Within r2SCAN meta-GGA, baddeleyite-type hafnium dioxide is found to have a lattice parameter a of 5.093 Å, a lattice parameter b of 5.159 Å, a c-axis length of 5.269 Å, a mass per unit volume of 10.24 g/cm³, an average nearest-neighbor distance ⟨dNN⟩ of 2.066 Å and a β angle of the conventional unit cell of 99.48 degrees. Experimentally, it has a = 5.116, b = 5.172, c = 5.295 Å (on the paper's own axes) and a density of 10.108 g/cm³ (monoclinic, baddeleyite type, 298 K, X-ray density).
Within DFT (PBEsol), C1 Mo1 Si1 in I4mm is found to have a lattice parameter a of 2.877 Å, a c-axis length of 8.264 Å, a mass per unit volume of 6.606 g/cm³, an average nearest-neighbor distance ⟨dNN⟩ of 2.270 Å, a shortest center-to-vertex distance in the C coordination polyhedron of 2.179 Å and a maximum first-shell C–neighbour separation r_max of 2.179 Å.
Mo1 Re1 Te4 in P-6m2 (at 2 GPa) was studied in rev-vdW-DF2, where its lattice parameter a equals 3.539 Å, its c-axis length equals 13.42 Å, its mass per unit volume equals 9.041 g/cm³, its average nearest-neighbor distance ⟨dNN⟩ equals 2.709 Å, its shortest center-to-vertex distance in the Te coordination polyhedron equals 2.691 Å and its maximum first-shell Te–neighbour separation r_max equals 2.727 Å.
Within DFT (PBE), TiNb in Cmmm is found to have a lattice parameter a of 3.268 Å, a lattice parameter b of 4.629 Å, a c-axis length of 4.640 Å, a mass per unit volume of 6.660 g/cm³ and an average nearest-neighbor distance ⟨dNN⟩ of 2.833 Å.